First-principles data

We ran DFT-PBEsol on KAgTe in P-6m2 (remark: doubtful: the gap is so narrow that the bands may be inverted) and found that its mean electron mass is 0.06 m_e.
When orthorhombic InAlPSb in Pmm2 is calculated with DFT-HSE06 (remark: without LO-TO splitting), the top optical phonon is 386 cm-1.
When rhombohedral InB4N2As3 in R3m is calculated with DFT (LDA), the density of states within about 0.2 eV of the Fermi level is 0.132 states/eV per atom.
We ran r2SCAN+D3(BJ) on monoclinic MgWO4 and found that its static permittivity is 13.1. When it is measured, the static permittivity is 18 (298 K, eps11 component, 5-500 kHz).
When monoclinic BiInS3 in P21/m (ε_biax = +1.6% in the (010) plane, all other strains zero) is calculated with DFT-PBEsol (remark: without LO-TO splitting), the top optical phonon is 282 cm-1.
When rhombohedral Sc2AlGaN4 in R3m is calculated with DFT-PBEsol, the bulk modulus is 225 GPa.
We ran DFT-HSE06 on Na2SnZrSe4 in P2/m and found that its volume is 25.0 Å³/atom.
When orthorhombic Hf3Au6Zn2Ga in Immm is calculated with DFT-r2SCAN, the volume is 17.6 Å³/atom.
We ran DFT-r2SCAN on rhombohedral NaAgYInI6 in R3 and found that its mean electronic relative permittivity is 4.508 and its long-wavelength refractive index (mean over directions) is 2.123.
When monoclinic KLiSnS2 in C2/m (pressure: 3 GPa) is calculated with DFT-HSE06 (remark: without LO-TO splitting), the top optical phonon is 492 cm-1.
We ran DFT-HSE06 on tetragonal ZrPd3 in I4/mmm and found that its energy of formation is -0.95 eV/atom. In the lab, ZrPd3 (P63/mmc) shows a formation enthalpy of -337.6 kJ/mol, or -0.8747 eV/atom (powder, direct synthesis calorimetry).
We ran PET-OMat-S (machine-learned potential) on cubic Y4Pd3PtBi4 in P-43m and found that its volume is 25.5 Å³/atom.
When orthorhombic Na3Br2Cl in Cmcm is calculated with DD-r2SCANH, the calculated smallest direct gap is 7.596 eV.
We ran DFT-r2SCAN on rhombohedral AgScO2 in R-3m (remark: without LO-TO splitting) and found that its top optical phonon is 587 cm-1.
When orthorhombic SiGe2S6 in Fdd2 is calculated with DFT-PBEsol, the highest zone-centre vibration of the computed cell is 537.5 cm⁻¹ and the energy of mixing from GeS2 and SiS2 in the Fdd2 structure is 1.752 meV/atom.
We ran MACE-MPA-0+D3(BJ) (machine-learned potential) on orthorhombic La2Y2O4TeSe in Amm2 (ε_biax = +2% in the (001) plane, all other strains zero) and found that its energy relative to the unstrained cell is 10.32 meV/atom and its mean in-plane stress, positive in tension is 4.054 GPa.